Calculated properties

compound; symmetry; case; experiment; theory; remark; result
InGaAl2O6; R32; R32 ordered phase, 0% dissimilar pairs; -; DFT (PBEsol); -; mean atomic volume 10 Å³/atom
Ag3Hg; Pm-3m; -; -; r2SCAN+rVV10; -; "elastic tensor component C44 39.90 GPa; polycrystalline Poisson's ratio ν (Hill average) 0.382; aggregate compressional wave velocity VP 3.382 km s⁻¹; isotropic aggregate VS 1.480 km s⁻¹; elastic Debye temperature θD 189.7 K"
cubic SrTiO3; Pm-3m; -0.8% biaxial strain in the (001) plane; unstrained SrTiO3 (cubic perovskite, Pm-3m): electronic permittivity 5.1 (single crystal, ellipsometry); DFT (LDA); -; relative permittivity εr (electronic contribution, averaged over directions) 6.373
CuPt-type InGaAs2; -; -; -; PET-OMat-S (machine-learned potential); -; formation enthalpy -0.3 eV per atom
Al4PAs3; Pmm2; +3% biaxial strain in the (001) plane, other dimensions held; -; DFT (PBEsol); doubtful; average electron effective mass 0.32 m₀
CdZn3S3Se; P3m1; lattice parameters set to MgZn3S3Se values; -; HSEsol; -; calculated band gap Eg 2.6 eV
CdHgTe2; P3m1; (0001) plane strained biaxially by +2%, remaining dimensions unchanged; -; DFT (PBEsol); without LO-TO splitting; maximum zone-center phonon frequency (no LO-TO splitting) 134 1/cm
Ba2HfPbO6; P4/mmm; +4.5% [100] uniaxial strain, lateral dimensions fixed; -; DFT (PBE); doubtful: the gap is so narrow that the bands may be crossed or inverted; calculated direct gap Eg,dir 0.388 eV
Si3GeO8; C2; -; -; DFT (PBEsol); -; "minimum distance from Si to its nearest neighbors 1.619 Å; longest Si–neighbour distance in the first coordination sphere 1.631 Å"
YbSi; Cmcm; +1.6% [100] uniaxial strain, lateral dimensions fixed; -; DFT (PBEsol); -; lowest Γ-point phonon frequency excluding acoustic modes (imaginary reported as negative) 81.78 1/cm
PbMgSSe; Pmm2; -; -; PBE0@PBE; -; calculated direct gap Eg,dir 3.038 eV
TaWTi6C8; P2/m; -0.75% uniaxial strain along [010]; -; DFT (PBEsol); -; calculated band gap Eg 0.0 eV
W3Mo3Co7; R3m; -; -; MACE-MPA-0 (machine-learned potential); -; formation enthalpy 0.0 eV per atom
Cr2O3; R-3c; -; -; DFT (PBE); doubtful; average electron effective mass 3.63 m₀
YSc2GaN4; C2/m; -3.6% [001] uniaxial strain; -; DFT (PBEsol); -; "lattice parameter along the a axis 10.31 Å; lattice parameter b 4.570 Å; c-axis length 8.675 Å; mass per unit volume 5.457 g/cm3; average distance from each atom to its closest neighbor 2.112 Å; minimum distance from N to its nearest neighbors 2.048 Å"
NaSn2; I4/mmm; -; -; WC; -; DOS near EF (about ±0.2 eV) 0.469 states/eV per atom
PdNiGeSi; Pmn2_1; -; -; DFT (PBEsol); -; DOS near EF (about ±0.2 eV) 0.258 states/eV per atom
MoTa2VO8; Cm; (001) plane strained biaxially by +1%, remaining dimensions unchanged; -; DFT (PBE); -; "DOS near EF (about ±0.4 eV) 0.312 states/eV per atom; near-EF spin polarization -3.53 %; largest on-site spin moment 1.556 μ_B; strain energy per atom 2.826 meV/atom; average in-plane stress (tensile positive) 3.155 GPa"
BiIn2SbTe6; -; free-standing 2D crystal, uniaxially strained by +2% along a shortest lattice vector, transverse dimensions unchanged; -; SCAN; -; VBM depth below vacuum 5.3 eV
TiWNi2; P4/mmm; -; -; MACE-MPA-0 (machine-learned potential); -; mean atomic volume 13 Å³/atom
CoFeN2; P-4m2; -; -; SCAN; -; "DOS near EF (about ±0.2 eV) 0.598 states/eV per atom; Fermi velocity averaged over the Fermi surface 3.257 10⁵ m/s"
CoNiO2; R-3m; -2.4% (11-20) biaxial strain; -; rigid-ion Morse (force field); -; "strain energy per atom 12.53 meV/atom; average in-plane stress (tensile positive) -9.224 GPa"
Cu2MgSi2O6; R-3; -; -; PBE+D4; -; average electron effective mass 0.57 m₀
CrCoBr4; Cmmm; 2 GPa; -; DFT (LDA); -; "DOS near EF (about ±0.2 eV) 0.819 states/eV per atom; near-EF spin polarization 99.64 %; largest on-site spin moment 3.120 μ_B"